Computed values

## antiperovskite Ca$_3$SbN
DD-r2SCANH with spin-orbit coupling results
calculated energy gap: 1.17 eV

## magnesium indium selenide (space group R$\bar{3}$m, rhombohedral), gap: G0W0, wavelength: 589, thickness: 500
G0W0 from r2SCAN results
one-shot GW gap E$_g$ to which the spectrum is adjusted: 1.74 eV

## Cs2PdBr4 (space group P4/mmm)
r2SCAN results
theoretical density: 3.83 g/cm^3
formation energy ΔE$_{cp}$ relative to the most competing phases: -25 meV atom⁻¹
atomization energy per atom: 2.93 eV per atom

## LiTaWO6 (space group P-421m)
PBE results
calculated energy gap: 2.86 eV

## LaNi$_{13}$ (space group Fm$\bar{3}$c, cubic)
r2SCAN+rVV10 results
remark: the magnetic order is undecided
maximum atomic magnetic moment μ$_{max}$: 0.75 μ_B
magnetization: 0.58 T
magnitude of the spin polarization at the Fermi level: 76 %

## K2AlIO6 (space group Fm-3m)
PBE results
V/N: 11.8 Å³ per atom

## Li2BrCl3 (space group R-3m)
HSE06 results
calculated energy gap: 2.96 eV

## BaMg$_2$Si$_2$ (space group I4/mmm, tetragonal)
r2SCAN results
theoretical density: 3.37 g/cm^3
formation energy ΔE$_{cp}$ relative to the most competing phases: -9 meV atom⁻¹
atomization energy per atom: 3.36 eV per atom
DOS at E$_F$: 0.15 per eV per atom

## CdZrO3 (space group Pnma)
HSE06 results
calculated min. direct gap: 4.15 eV

## VNi$_2$Rh (space group I4/mmm, tetragonal)
r2SCAN results
formation energy per atom: -0.25 eV per atom

## Na$_2$MgCo$_3$O$_8$ (space group C2/m, monoclinic)
r2SCAN+U results
remark: the magnetic order is undecided
maximum atomic magnetic moment μ$_{max}$: 1.01 μ_B
magnetization: 0.08 T
energetic preference for ferromagnetism over the lowest-lying alternative ordering: -1 meV per magnetic atom

## PbO (space group Pmn21)
rev-vdW-DF2 results
formation energy per atom: -1.16 eV per atom
observed: PbO (α, tetragonal, P4/nmm): formation enthalpy -219 kJ/mol, or -1.13 eV/atom

## Ca$_3$La$_3$Sb$_4$ (space group Amm2, orthorhombic)
r2SCAN results
formation energy per atom: -1.23 eV per atom

## Cs2RbYI6 (space group Fm-3m)
r2SCAN results
formation energy per atom: -1.71 eV per atom

## Ti2NbMo (space group Fm-3m)
PBE results
total magnetic moment per atom: 0.00 μB per atom

## SiSCl2 (space group C2/m)
r2SCAN+D4 results
formation energy per atom: -1.20 eV per atom

## NbAl$_2$ (space group Cmcm, orthorhombic)
r2SCAN results
V/N: 16.3 Å³ per atom

## ScTi$_3$S$_6$ (space group P1, triclinic)
r2SCAN results
V/N: 18.7 Å³ per atom

## Ti3Co6Ge2As (space group I4/mmm)
r2SCAN results
theoretical density: 8.09 g/cm^3
formation energy ΔE$_{cp}$ relative to the most competing phases: 90 meV atom⁻¹
atomization energy per atom: 4.88 eV per atom
DOS at E$_F$: 0.14 per eV per atom

## AgHg$_4$O$_4$F (space group C2/c, monoclinic)
r2SCAN+rVV10 results
formation energy per atom: -0.46 eV per atom

## CsZnF3 (space group Pm-3m)
r2SCAN results
V/N: 15.0 Å³ per atom

## molybdenum trioxide (space group Pm$\bar{3}$m, cubic), spin polarization neglected
r2SCAN+rVV10 results
calculated min. direct gap: 1.28 eV
observed: MoO3 (orthorhombic alpha-MoO3, Pnma): smallest direct gap 3.2 eV (nanostructure, diffuse reflectance spectroscopy)

## RbNaZrF$_6$ (space group C2/m, monoclinic)
r2SCAN0 results
formation energy per atom: -3.72 eV per atom

## GdGaAl (space group P63/mmc)
PBE results
theoretical density: 6.62 g/cm^3
formation energy ΔE$_{cp}$ relative to the most competing phases: 14 meV atom⁻¹
atomization energy per atom: 3.83 eV per atom
DOS at E$_F$: 0.41 per eV per atom

## B$_8$Se$_{12}$S$_3$I$_6$ (space group P2$_1$/m, monoclinic)
r2SCAN+rVV10 results
formation energy per atom: -0.14 eV per atom

## lithium tetrafluoroborate (space group I4$_1$/amd, tetragonal)
DD-RSH-CAM results
calculated E$_g$^dir − E$_g$ (DD-RSH-CAM): 0.00 eV

## AgCrO(SO$_4$) (space group C2/c, monoclinic)
r2SCAN+U results
V/N: 11.7 Å³ per atom

## hexagonal triuranium octoxide
r2SCAN results
maximum atomic magnetic moment μ$_{max}$: 0.61 μ_B
magnetization: 0.00 T
magnitude of the spin polarization at the Fermi level: 0.0 %
energetic preference for ferromagnetism over the lowest-lying alternative ordering: -4 meV per magnetic atom

## magnesium indium sulfide (space group Imma, orthorhombic)
r2SCAN results
high-frequency dielectric constant ε$_∞$ (r2SCAN): 6.22

## bromine (space group I4/mmm, tetragonal)
r2SCAN+D3 results
theoretical density: 4.66 g/cm^3
formation energy ΔE$_{cp}$ relative to the most competing phases: 217 meV atom⁻¹
DOS at E$_F$: 0.42 per eV per atom
observed: Br2 (orthorhombic, Cmce): density 4.05 g/cm³ (123 K)

## NaBaAs (space group P6$_3$mc, hexagonal)
r2SCAN+rVV10 results
calculated min. direct gap: 1.33 eV

## MgPdPtCu (space group I4/mmm, tetragonal)
r2SCAN results
formation energy per atom: -0.52 eV per atom